Computed values

Cu2SiO3 in Cmc21, #36, Al atom occupying a Si lattice site (Al_Si), 1 in 6 by r²SCAN → substitution energy 0.12 eV
Ti4InBiN2 in P-6m2, (11-20) surface, 6.4 Å film by r2SCAN+SOC → work function 3.68 eV
AuAsO4 in I-4, (100) surface, 6.0 Å film by PBEsol → electron affinity 6.00 eV
(100)-oriented Ti2Ni2Al surface in P4/mbm, #127, 13.4 Å film by HSE12s → density of states within about 0.2 eV of the Fermi level 0.616 states/eV per atom
(11-20)-oriented SrTiSn3 surface in P63/mmc, #194, 6.9 Å film by HISS → calculated band gap 0.00 eV
Mg10LaPd2 in P-1, #2, neutral Mg vacancy (V_Mg) (8-fold site), 26-atom cell by HSE06 → density of states within about 0.4 eV of the Fermi level 0.426 states/eV per atom
Sc2RuNi in Fm-3m, neutral Ni-on-Ru antisite, 32-atom cell, from the pure elements by LAK (remark: doubtful: it includes the strain energy of another functional's geometry) → formation energy 0.69 eV
(11-20)-oriented Ni2AuSn4 surface in R-3m, #166, 4.2 Å film by HSE06 (remark: doubtful) → density of states within about 0.2 eV of the Fermi level 0.346 states/eV per atom
Cs2NaMnH6 in P-3m1, #164 by PBEsol (remark: without LO-TO splitting) → highest zone-center phonon frequency 1568 cm-1
Mn3Al9Si in P63/mmc, #194, Ag atom occupying a Mn lattice site (Ag_Mn), 1 in 6 by r²SCAN (remark: doubtful: the moment doesn't fit the electron count, so bands are partly filled on this k-mesh) → calculated gap between filled and empty levels 0.000 eV
(110)-oriented TiRuIrAl surface in F-43m, #216, 6.4 Å film by PBEsol → work function 4.70 eV
(101)-oriented Y3AgZn2 surface in P4/mmm, #123, 10.1 Å film by LDA → density of states within about 0.2 eV of the Fermi level 0.995 states/eV per atom
Zr2Sb in I4/mmm, (100) surface, 10.2 Å film by r²SCAN → work function 3.56 eV
LaZrSi in P4/nmm, #129, Ta atom occupying a Zr lattice site (Ta_Zr), 1 in 8 by PBEsol → density of states within about 0.4 eV of the Fermi level 1.099 states/eV per atom
(110)-oriented LaPtAs surface in I41md, #109, 7.4 Å film by WC → electron affinity 3.38 eV
SrRh2As2 in I4/mmm, Pb substituting for As, 1 in 10 by r2SCAN+rVV10 → substitution energy 1.22 eV
(001)-oriented CaNi4Sn6 surface in I-42m, #121, 4.7 Å film by r²SCAN → surface energy 0.83 J/m2
(110)-oriented Zr5Rh4Cu surface in P4/mmm, #123, 9.3 Å film by AM05 → density of states within about 0.2 eV of the Fermi level 0.844 states/eV per atom
CdHgTe2 in Pm, neutral Hg vacancy (site 2 of 3), 24-atom cell, from the pure elements by HSE06 (remark: doubtful: it includes the strain energy of another functional's geometry) → formation energy 2.55 eV
HfTiNiSi3 in Amm2, (010) surface, 7.4 Å film by mBEEF → density of states within about 0.2 eV of the Fermi level 0.641 states/eV per atom
CsNdHgSe3 in Cmcm by r²SCAN → largest spin moment on one atom 2.769 μB
Sr2BiI in R-3m, #166 by HSE06 → calculated band gap 1.60 eV
Mg3Y3PdCuAl in P3, #143, neutral Mg vacancy (V_Mg), 27-atom cell by HSE06 → density of states within about 0.4 eV of the Fermi level 0.612 states/eV per atom
LaY5As6 in C2/m, neutral He interstitial, 36-atom cell, from the pure elements by PBEsol → formation energy 1.70 eV
W2Mo5CrN8 in P3m1, #156 by optB86b-vdW → density of states within about 0.4 eV of the Fermi level 0.482 states/eV per atom
chalcopyrite silver indium disulfide, Au atom occupying an In lattice site (Au_In), 1 in 8 by r²SCAN → calculated widest gap near the Fermi level 0.601 eV, calculated gap between filled and empty levels 0.000 eV; vs measured: undoped AgInS2 (I-42d): band gap = 1.87 eV (300 K)
In5GaSe3S3 in Cm, #8 by MACE-MPA-0+D3(BJ) (machine-learned potential) → bulk modulus 29 GPa
(100)-oriented TaNb2Si2 surface in P4/mbm, #127, 6.7 Å film by r²SCAN → work function 4.30 eV
Zr2NiZn3 in P63/mmc, (10-10) surface, 13.2 Å film by r²SCAN → surface energy 1.72 J/m2
SrMgIn3 in I-4m2, #119, Ag atom occupying an In lattice site (Ag_In) (5-fold site), 1 in 15 by SCAN+rVV10 → density of states within about 0.4 eV of the Fermi level 0.295 states/eV per atom
Mg5Au3 in I4/mcm, #140, Zn atom occupying an Au lattice site (Zn_Au) (next to 10 Mg), 8.33% Zn by PBEsol → density of states within about 0.4 eV of the Fermi level 0.272 states/eV per atom
TiVS2 in P-31m, #162 by WC (remark: doubtful: it includes the strain energy of another functional's geometry) → energy of mixing from TiS and VS in the P63/mmc structure 12.39 meV/atom